Calculated properties

When Bi (Fm-3m) is calculated with PET-OMAD-S (machine-learned potential), the average volume per atom is 30.1 Å^3/atom. Measurements on Bi (R-3m) find a volume of 35.07 Å³/atom (78 K, diffraction).
When CdSnO2 (P4mm) is calculated with rev-vdW-DF2, the average volume per atom is 17.4 Å^3/atom.
When ScGaO3 (R32, no. 155) is calculated with SevenNet-l3i5 (machine-learned potential) (remark: without LO-TO splitting), the highest phonon wavenumber at q = 0 (without LO–TO splitting) is 630 cm⁻¹.
When InAlSb2 (R3m, no. 160) (under an applied pressure of 1 GPa) is calculated with PBE (remark: without LO-TO splitting), the highest phonon wavenumber at q = 0 (without LO–TO splitting) is 306 cm⁻¹.
When HfTiN2 (R3m) is calculated with PET-MAD-S 1.6 (machine-learned potential), the bulk modulus B is 187 GPa.
When CaIn2 (P63/mmc, no. 194) is calculated with PBE, the ΔE_f is -0.44 eV atom⁻¹.
We ran r2SCAN on LaRhGe3 (I4mm) (-3% biaxial strain in the (110) plane) and found that its N(E) within ~0.2 eV of E_F is 0.337 states/eV per atom, its strain-induced change in total energy is 21.77 meV/atom and its average in-plane normal stress (+ tensile, − compressive) is -5.812 GPa.
When AgAlTe2 (P-3m1) is calculated with PBE, the ΔE_f is -0.19 eV atom⁻¹.
We ran PBE on layered hexagonal aluminium nitride and found that its calculated direct band gap is 3.480 eV. When AlN (F-43m) is measured, the smallest direct gap is 5.93 eV (film, spectroscopic ellipsometry).
When osmium (P63/mmc, no. 194) is calculated with PET-MAD-S 1.6 (machine-learned potential), the average volume per atom is 14.1 Å^3/atom. When it is measured, the volume is 13.98 Å³/atom (diffraction).
When hafnium germanate (P-4m2, no. 115) is calculated with GW (G0W0 from PBE), the calculated E_g is 2.06 eV.
We ran PBEsol on lithium lanthanum double tungstate (I-4, no. 82) (-1% biaxial strain parallel to (001)) and found that its average volume per atom is 13.0 Å^3/atom.
When AlBNSb (P-6m2) is calculated with PBE+D3 (remark: doubtful: the gap is so narrow that the bands may be crossed or inverted), the calculated direct band gap is 0.134 eV.
When InScAl4N6 (P3m1, no. 156) is calculated with PET-MAD-S 1.6 (machine-learned potential), the C44 is 68.38 GPa.
When Hg8S2Se3Te3 (Pm, no. 6) is calculated with Stillinger-Weber (force field) (remark: without LO-TO splitting), the highest phonon wavenumber at q = 0 (without LO–TO splitting) is 329 cm⁻¹.
When HfTiO4 (I41md) (+1.5% biaxial strain in the (001) plane) is calculated with PBE, the conduction-band effective mass is 1.41 m₀.
We ran PBE+D3(BJ) on SnSSe (P-3m1, no. 164) (-0.8% biaxial strain parallel to (0001)) (remark: doubtful) and found that its mean electronic dielectric constant ε_∞ is 10.10.
When Ga8P3NAs4 (R3m, no. 160) (+1.5% equibiaxial strain in (0001), other strain components zero) is calculated with r2SCAN+D4, the strain-induced change in total energy is 5.821 meV/atom and the average in-plane normal stress (+ tensile, − compressive) is 3.010 GPa.
When wurtzite GaN (P63mc) (+1% uniaxial strain along [1-100]) is calculated with PBE, the wavenumber of the lowest-lying optical phonon at the Brillouin zone centre (negative if imaginary) is 137.2 cm⁻¹, the mean electronic dielectric constant ε_∞ is 6.039 and the orientationally averaged refractive index in the long-wavelength limit is 2.457. Measurements on unstrained GaN (wurtzite, P63mc) find an electronic permittivity of 5.35 (high-frequency) and a refractive index of 2.4 (at 555 nm, 300 K).
When gallium(III) phosphide (P63mc, no. 186) (using the InP cell parameters) is calculated with PET-OMAD-S (machine-learned potential), the isotropic shear modulus μ (Hill approximation) is 33.51 GPa, the Hill Young's modulus E_H is 67.76 GPa, the C11 is 69.53 GPa, the C12 is 2.49 GPa, the C13 is -2.34 GPa and the C33 is 73.14 GPa. Experimentally, unstrained GaP (F-43m) has a shear modulus of 55.3 GPa (isotropic average of measured elastic constants) and a Young's modulus of 142 GPa.
We ran PET-OMat-S (machine-learned potential) on InGa3Al2N6 (P-4m2, no. 115) and found that its average volume per atom is 12.0 Å^3/atom.
When TiSi2O6 (C2) is calculated with PBEsol (remark: doubtful), the conduction-band effective mass is 5.71 m₀.
When geikielite (magnesium metatitanate) (R-3, no. 148) (under an applied pressure of 6 GPa) is calculated with PBEsol, the average volume per atom is 9.9 Å^3/atom. In the lab, MgTiO3 (R-3) at ambient pressure shows a volume of 10.26 Å³/atom (diffraction).
We ran HSEsol on a 2D form of Hf3S5Te and found that its valence band maximum below the vacuum level is 5.52 eV.
When a 2D form of zinc dichloride is calculated with HSE06, the conduction band minimum below the vacuum level is 2.46 eV.
We ran LDA on 2H-tungsten(IV) selenide and found that its bulk modulus B is 64 GPa. Measurements on it find a bulk modulus of 72 GPa.
We ran PET-OMat-S (machine-learned potential) on AgCo2Al3 (P2/m, no. 10) and found that its bulk modulus B is 132 GPa.
When niobium gallium carbide MAX phase is calculated with PET-OMAD-S (machine-learned potential), the ΔE_f is -0.61 eV atom⁻¹.
We ran WC on rutile hafnium dioxide (-3% strain along [100], no Poisson relaxation) and found that its strain-induced change in total energy is 10.31 meV/atom and its applied uniaxial stress (σ > 0 for tension) is -8.373 GPa.
When rock-salt niobium mononitride is calculated with r2SCAN, the average volume per atom is 10.7 Å^3/atom. Experiment gives NbN (Fm-3m) a volume of 10.57 Å³/atom (diffraction).
When In3Na5O4 (I4/mmm, no. 139) is calculated with PBE+D4, the average volume per atom is 17.5 Å^3/atom.
We ran mBJ on CdCl2-type nickel dichloride (R-3m, no. 166) and found that its hole effective mass m_h* harmonically averaged over directions is 1.469 m₀ and its max. atomic spin moment m_s is 1.707 Bohr magnetons. When it is measured, the ordered moment is 2.11 μB (CdCl2 type, for Ni).